Calculated properties

PET-OMAD-S (machine-learned potential) gives triclinic TiSi2GeO8 (space group P-1, No. 2) an atomic volume of 9 Å3/atom.
GGA-PBE gives monoclinic Al5PAs2Sb2 (space group Cm, No. 8) (under uniaxial strain of +2.4% in the [001] direction) an atomic volume of 26 Å3/atom.
GGA-PBE gives Sn2GeC2 (space group R3m) an atomic volume of 18 Å3/atom.
PBE+D3(BJ) gives orthorhombic Sb2ClBr5 (space group Amm2, No. 38) an atomic volume of 34 Å3/atom.
MACE-MPA-0 (machine-learned potential) gives rhombohedral indium gallium phosphide In3GaP4 (space group R3m, No. 160) (under uniaxial strain of +1.5% in the [0001] direction) an atomic volume of 26 Å3/atom.
PET-OMat-S+D3(BJ) (machine-learned potential) predicts that orthorhombic AlB3As4 (space group Imm2, No. 44) has an atomic volume of 20 Å3/atom.
LAK predicts that tetragonal calcium copper silicide CaCu2Si2 (space group I4/mmm, No. 139) (at a pressure of 8 GPa) has an atomic volume of 15 Å3/atom. In the lab, CaCu2Si2 (I4/mmm) at ambient pressure shows a volume of 16.32 Å³/atom (diffraction).
AM05 predicts that tetragonal Cd-Pb-Bi compound CdPbBi2 (space group P-4m2, No. 115) (at a pressure of 2 GPa) has an atomic volume of 37 Å3/atom.
GGA-PBEsol predicts that RbYCdN2 (space group P222) (+2.4% biaxial strain in the (100) plane) has an atomic volume of 25 Å3/atom.
GGA-PBE predicts that tetragonal strontium magnesium vanadium oxide SrMgVO4 (space group I4mm, No. 107) has an atomic volume of 12 Å3/atom.
PET-OMat-S (machine-learned potential) predicts that monoclinic tantalum vanadium silicide TaVSi4 (space group P2, No. 3) has an atomic volume of 14 Å3/atom.
SevenNet-0+D3(BJ) (machine-learned potential) predicts that orthorhombic scandium lead tantalum oxide ScPb2TaO6 (space group Amm2, No. 38) (under biaxial strain of +1.5% in the (100) plane) has an atomic volume of 14 Å3/atom.